{"compound": "HfWTi2C4", "space_group": "R3m, rhombohedral", "method": "HSE06", "formation energy from the elements [eV per atom]": -0.75}
{"compound": "Na2AlInH8", "space_group": "Amm2", "method": "DD-RSH-CAM", "calculated energy band gap [eV]": 7.28}
{"compound": "beta-Ga2O3", "system": "-2% uniaxial deformation along [010]", "method": "r2SCAN", "lattice parameter a [Å]": 12.38, "lattice constant b [Å]": 2.978, "unit cell dimension c [Å]": 5.807, "crystallographic density Dx [g/cm³]": 5.981, "⟨dNN⟩ [Å]": 1.858, "distance from oxygen to the closest atom in its first coordination shell [Å]": 1.830, "experimental value": "Ga2O3 (beta (monoclinic), C2/m): a = 12.214, b = 3.037, c = 5.798 Å (on the paper's own axes); unstrained Ga2O3 (β, C2/m): density = 5.88 g/cm³ (X-ray density)"}
{"compound": "Rh3Ga", "space_group": "Pm-3m, cubic", "method": "HSE06", "remark": "without LO-TO splitting", "highest phonon wavenumber at q = 0 (without LO–TO splitting) [cm^-1]": 232}
{"compound": "Sc2YAlN4", "space_group": "P4mm", "system": "on the lattice of Sc2InAlN4", "method": "HISS", "calculated lowest direct band-gap energy E_dir [eV]": 1.442}
{"compound": "TbNbSi", "space_group": "P4/nmm, tetragonal", "method": "PET-OMat-S (machine-learned potential)", "wavenumber of the lowest-lying optical phonon at the Brillouin zone centre (negative if imaginary) [cm^-1]": 93.56}
{"compound": "Rh2Sn3Pb", "space_group": "Fmm2, orthorhombic", "method": "rev-vdW-DF2", "remark": "doubtful: it includes the strain energy of another functional's geometry", "formation energy from the elements [eV per atom]": -0.15}
{"compound": "MgAg3", "space_group": "Pmmm, orthorhombic", "method": "SevenNet-0 (machine-learned potential)", "remark": "without LO-TO splitting", "highest phonon wavenumber at q = 0 (without LO–TO splitting) [cm^-1]": 227}
{"compound": "BaSi2", "space_group": "P4332", "system": "+0.5% uniaxial strain along [001]", "method": "HSE06", "calculated energy band gap [eV]": 0.36, "experimental value": "unstrained BaSi2 (orthorhombic): band gap = 1.3 eV (polycrystal, resistivity vs temperature)"}
{"compound": "Nb4VCrC2N4", "space_group": "Cm", "method": "r2SCAN", "calculated energy band gap [eV]": 0.00}
{"compound": "Sr2SnAgN", "space_group": "P4/mmm, tetragonal", "method": "r2SCAN", "remark": "doubtful", "intraband plasma frequency ωp (E ∥ c) [eV]": 4.565}
{"compound": "InGaSbP", "space_group": "P4/nmm, tetragonal", "system": "same cell size and shape as InGaSbAs", "method": "r2SCAN", "calculated energy band gap [eV]": 0.00}
{"compound": "TiRuSi", "space_group": "I4mm, tetragonal", "method": "TM", "volume per atom [Å3/atom]": 13.7, "experimental value": "TiRuSi (Ima2): volume = 14.16 Å³/atom (diffraction)"}
{"compound": "W2Ti2S7Se", "space_group": "P3m1, trigonal", "method": "HSE06+D3(BJ)", "density of states within about 0.4 eV of the Fermi energy [states/eV per atom]": 0.156}
{"compound": "Sr2SeH2", "space_group": "I4/mmm, tetragonal", "method": "r2SCAN", "low-frequency dielectric constant": 12.2}
{"compound": "In2AlN3", "space_group": "P-3m1, trigonal", "system": "(0001) biaxial strain, ε = +0.8%", "method": "HSE06", "calculated energy band gap [eV]": 2.11}
{"compound": "CdHgZn2Te4", "space_group": "P-42m, tetragonal", "method": "vdW-DF-cx", "formation energy from the elements [eV per atom]": -0.25}
{"compound": "CdInAsS", "space_group": "R3m, rhombohedral", "method": "HSE06", "formation energy from the elements [eV per atom]": -0.54}
{"compound": "Zr3TiSe2Te6", "space_group": "P2/m, monoclinic", "method": "rVV10", "density of states within about 0.4 eV of the Fermi energy [states/eV per atom]": 0.390, "G_VRH [GPa]": 18.75, "Young's modulus (Voigt–Reuss–Hill average) [GPa]": 46.52, "Poisson's ratio (Hill)": 0.241}
{"compound": "Y2Sc4In2PN", "space_group": "I4/mmm", "method": "r2SCAN+D3(BJ)-ATM", "remark": "doubtful: the cell and its end members may not have kept one structure", "excess enthalpy over a mechanical mixture of P4/mmm YSc2InN and P4/mmm YSc2InP [meV/atom]": -6.973}
{"compound": "InSbO4", "space_group": "I41/amd", "method": "HSE06", "formation energy from the elements [eV per atom]": -1.26}
{"compound": "SrCaW2O8", "space_group": "I-4, tetragonal", "method": "PBEsol", "wavenumber of the lowest-lying optical phonon at the Brillouin zone centre (negative if imaginary) [cm^-1]": 71.35, "direction-averaged optical dielectric constant": 3.769, "orientationally averaged refractive index in the long-wavelength limit": 1.941, "birefringence n∥ − n⊥ relative to the optic axis": 0.018}
{"compound": "ZrAg3", "space_group": "P6_3/mmc, hexagonal", "method": "PBEsol", "incompressibility [GPa]": 122}
{"compound": "ScCuSSe", "space_group": "P3m1, trigonal", "system": "same cell size and shape as LuCuSSe", "method": "HSE06", "calculated lowest direct band-gap energy E_dir [eV]": 2.365}
{"compound": "TiZrIn", "space_group": "P6_3/mmc, hexagonal", "method": "PET-OMat-S (machine-learned potential)", "formation energy from the elements [eV per atom]": -0.21}
{"compound": "Pb6Se5Te", "space_group": "C2/m", "method": "PBEsol", "remark": "doubtful: the gap is so narrow that the bands may be inverted", "me* [m₀]": 0.11}
{"compound": "IrAg3", "space_group": "Pm-3m, cubic", "method": "vdW-DF-cx", "remark": "doubtful", "density of states within about 0.2 eV of the Fermi energy [states/eV per atom]": 0.784, "avg. Fermi velocity vF [10⁵ m/s]": 4.232}
{"compound": "PtRh2Cu", "space_group": "Cmmm, orthorhombic", "method": "PBEsol", "formation energy from the elements [eV per atom]": 0.04}
{"compound": "CrNiIrPt", "space_group": "Pmmm, orthorhombic", "method": "r2SCAN", "net magnetization [μ_B/atom]": 0.74}
{"compound": "CdSnN2", "space_group": "I-42d", "method": "PBEsol+SOC", "formation energy from the elements [eV per atom]": 0.16}
{"compound": "K3F2Br", "space_group": "Immm, orthorhombic", "system": "+4.5% uniaxial deformation along [100]", "method": "PBEsol", "low-frequency dielectric constant": 6.5}
{"compound": "MoAs", "space_group": "P-6m2", "system": "-3% uniaxial strain along [0001], other dimensions held", "method": "optB86b-vdW", "density of states within about 0.2 eV of the Fermi energy [states/eV per atom]": 0.485, "avg. Fermi velocity vF [10⁵ m/s]": 5.146, "direction-averaged ωp [eV]": 4.928, "ωp (basal plane) [eV]": 4.716, "intraband plasma frequency ωp (E ∥ c) [eV]": 5.327, "direction-averaged resistivity scaling figure of merit (ρ0λ) [10⁻¹⁶ Ω m²]": 12.03}